Task: estimate the PBE result for LiZnF3 (Cmcm) (under an applied pressure of 16 GPa).
Answer: volume 9.1 Å3/atom

Task: estimate the MACE-MPA-0 (machine-learned potential) result for CuAu-ordered InGaSb2 (P-4m2) (-2.4% [100] uniaxial strain).
Answer: volume 32.5 Å3/atom

Task: estimate the SevenNet-l3i5 (machine-learned potential) result for SrMn2As2 (P-3m1).
Answer: volume 21.2 Å3/atom

Task: estimate the WC result for γ-P3N5 (Imm2).
Answer: volume 9.4 Å3/atom
In experiments on it, the volume is 9.25 Å³/atom (diffraction).

Task: estimate the revPBE result for MgSnN2 (P3m1).
Answer: volume 15.1 Å3/atom

Q: What does PET-OMat-S (machine-learned potential) give for WNi (P4/mmm) (biaxial ε∥ = -2.4%, (001) plane)?
A: The volume is 13.2 Å3/atom.

Q: What does EAM (force field) give for Fe2Pd3Ag3 (P4mm)?
A: The volume is 14.9 Å3/atom.

Task: estimate the GFN1-xTB (tight binding) result for TaW2MoS8 (P3m1) (-1.5% [1-100] uniaxial strain) (remark: doubtful: it relaxed to a cell whose proportions differ from the given one's by over 8%).
Answer: volume 17.0 Å3/atom

Task: estimate the PBE result for RuCoAl2 (P4/mmm).
Answer: volume 12.7 Å3/atom

Task: estimate the LDA result for VB (Fm-3m).
Answer: volume 9.4 Å3/atom
As measured, VB (Cmcm) has a volume of 9.16 Å³/atom (295 K, diffraction).

Q: What does PBE give for Sn2Si3C5 (Cm)?
A: The volume is 12.6 Å3/atom.

Task: estimate the LAK result for In3Ga2P5 (I-4m2).
Answer: volume 24.3 Å3/atom

Task: estimate the rSCAN result for PdAl2 (Fm-3m).
Answer: volume 17.1 Å3/atom

Task: estimate the SevenNet-l3i5 (machine-learned potential) result for PtCo9Al2 (P-3m1) (under an applied pressure of 2.5 GPa).
Answer: volume 11.4 Å3/atom

Task: estimate the rigid-ion Morse (force field) result for MgZn3O4 (Cm) (+2% [001] uniaxial strain).
Answer: volume 11.8 Å3/atom

Task: estimate the SevenNet-0 (machine-learned potential) result for Sr2HfTiO6 (Amm2) (biaxial ε∥ = -2.4%, (010) plane).
Answer: volume 13.0 Å3/atom

Task: estimate the PBEsol result for Ta2NbW2C5 (R-3m) (+3% biaxial strain in the (0001) plane).
Answer: volume 11.1 Å3/atom

Q: What does PBE give for ZnWO4 (P2/c)?
A: The volume is 11.4 Å3/atom.
When it is measured, the volume is 11.07 Å³/atom (293 K, diffraction).

Q: What does PET-OMat-S (machine-learned potential) give for La8Te (P-62m) (biaxial ε∥ = +4.5%, (11-20) plane)?
A: The volume is 38.0 Å3/atom.

Q: What does SCAN give for NiAs-type MoN?
A: The volume is 10.0 Å3/atom.
Experiment gives MoN (P63mc) a volume of 10.01 Å³/atom (diffraction).

Q: What does PBEsol give for HgBa2CoO4 (P4/mmm) (+1.5% [100] uniaxial strain)?
A: The volume is 17.6 Å3/atom.

Task: estimate the SevenNet-l3i5+D3(BJ) (machine-learned potential) result for Sn3GeSi2N8 (Pm) (biaxial ε∥ = +0.5%, (100) plane).
Answer: volume 13.8 Å3/atom

Q: What does PET-OMAD-S (machine-learned potential) give for Hf3CN2 (C2/m)?
A: The volume is 11.7 Å3/atom.

Q: What does PBE give for CuAlO2 (P4mm)?
A: The volume is 11.0 Å3/atom.
When CuAlO2 (R-3m) is measured, the volume is 10.04 Å³/atom (diffraction).